First-principles data

## Ca3SiO (Imma)
DFT (PBEsol) results
atomic volume: 20.2 A^3/atom
experiment: Ca3SiO (Pnma): volume 20.98 Å³/atom (diffraction)

## ZrGeO4 (Cmmm), -2.25% uniaxial strain along [100]
r2SCAN meta-GGA results
atomic volume: 11.0 A^3/atom
experiment: unstrained ZrGeO4 (I41/a): volume 10.41 Å³/atom (diffraction)

## K2PtS2 (Cmc21)
r2SCAN meta-GGA results
atomic volume: 24.9 A^3/atom
experiment: K2PtS2 (Immm): volume 23.82 Å³/atom (diffraction)

## RbSrRhF6 (P312)
HSE06 hybrid DFT results
atomic volume: 17.5 A^3/atom

## Li2KInCl6 (R-3)
r2SCAN meta-GGA results
atomic volume: 26.6 A^3/atom

## ordered Ge0.25Si0.75 (P-4m2)
DFT-LDA results
atomic volume: 20.4 A^3/atom

## α-cristobalite SiO2 (P41212)
AM05 results
atomic volume: 15.4 A^3/atom
experiment: volume 14.27 Å³/atom (296 K, diffraction)

## Ti6MoW3Al2 (I4mm)
EAM (force field) results
remark: doubtful: it relaxed to a cell whose proportions differ from the given one's by over 8%
atomic volume: 17.0 A^3/atom